## W2TiVO8 (Immm)
DFT-PBE results
remark: not the ground state; without LO-TO splitting
highest zone-center phonon: 716 cm-1

## 1T-nickel ditelluride, -0.75% (101̄0) biaxial strain
PBE+D3(BJ) results
remark: without LO-TO splitting
highest zone-center phonon: 225 cm-1

## GeSn₂N₄ (P2₁/m, no. 11)
PET-OMAD-S+D3(BJ) (machine-learned potential) results
remark: without LO-TO splitting
highest zone-center phonon: 843 cm-1

## CaI2 (Pnnm), -0.8% uniaxial strain along [010]
DFT-r2SCAN results
remark: without LO-TO splitting
highest zone-center phonon: 191 cm-1

## rhombohedral lanthanum gallium oxide, +1.5% (0001) biaxial strain
DFT-PBEsol results
remark: without LO-TO splitting
highest zone-center phonon: 665 cm-1

## HfZrN₂ (P4/mmm, no. 123), uniaxial strain ∥ [100]: +1%
DFT-r2SCAN results
remark: without LO-TO splitting
highest zone-center phonon: 514 cm-1

## PbYGaO₄ (I4mm, no. 107)
MACE-MPA-0+D3(BJ) (machine-learned potential) results
remark: without LO-TO splitting
highest zone-center phonon: 624 cm-1

## Co₃Ag₃Al₂ (Fmmm, no. 69)
EAM (force field) results
remark: without LO-TO splitting
highest zone-center phonon: 316 cm-1

## Mg₃Na₂P₂S (P4/mmm, no. 123)
DFT-PBEsol results
remark: without LO-TO splitting
highest zone-center phonon: 400 cm-1

## CoAgAl₂ (P4/mmm, no. 123)
PET-OMat-S (machine-learned potential) results
remark: without LO-TO splitting
highest zone-center phonon: 321 cm-1

## LaSc (P4/mmm, no. 123)
DFT-r2SCAN results
remark: doubtful: it relaxed to a cell whose proportions differ from the given one's by over 8%; without LO-TO splitting
highest zone-center phonon: 165 cm-1

## WMo (Cmmm, no. 65), +1.5% biaxial (010) strain at constant perpendicular cell length
EAM (force field) results
remark: without LO-TO splitting
highest zone-center phonon: 250 cm-1

## wurtzite InN (P63mc)
DFT-r2SCAN results
remark: without LO-TO splitting
highest zone-center phonon: 571 cm-1
lab value: InN (F-43m): highest zone-centre phonon = 457 cm⁻¹ (film, Raman scattering)

## AlB2-type TiB2 (P6/mmm)
PET-OMat-S (machine-learned potential) results
remark: without LO-TO splitting
highest zone-center phonon: 884 cm-1

## KH (potassium hydride) (Fm3̄m, no. 225)
DFT-PBE results
remark: without LO-TO splitting
highest zone-center phonon: 436 cm-1

## YLuAl₂O₆ (I4̄2m, no. 121), under 15 GPa
DFT-PBE results
remark: without LO-TO splitting
highest zone-center phonon: 849 cm-1

## AlMoN₂ (P3̄m1, no. 164), at the lattice parameters of CrMoN₂
DFT-PBEsol results
remark: without LO-TO splitting
highest zone-center phonon: 739 cm-1

## Ge3Cd3STe5 (Pmmm)
MACE-MPA-0 (machine-learned potential) results
remark: without LO-TO splitting
highest zone-center phonon: 177 cm-1

## LaYAl₂O₆ (Imm2, no. 44)
DFT-PBEsol results
remark: without LO-TO splitting
highest zone-center phonon: 750 cm-1

## AgTaS3 (R3c)
PET-OMAD-S+D3(BJ) (machine-learned potential) results
remark: without LO-TO splitting
highest zone-center phonon: 458 cm-1

## SrLaAlO₄ (lanthanum strontium aluminate) (I4mm, no. 107)
DFT-PBEsol results
remark: without LO-TO splitting
highest zone-center phonon: 668 cm-1

## Cu₂SSe (R3m, no. 160)
DFT-PBEsol results
remark: without LO-TO splitting
highest zone-center phonon: 316 cm-1

## Ni₁₂LiAl₃ (P4/mmm, no. 123)
PET-OMat-S (machine-learned potential) results
remark: without LO-TO splitting
highest zone-center phonon: 472 cm-1

## Hf5Al2C3 (R-3m)
SevenNet-l3i5 (machine-learned potential) results
remark: without LO-TO splitting
highest zone-center phonon: 646 cm-1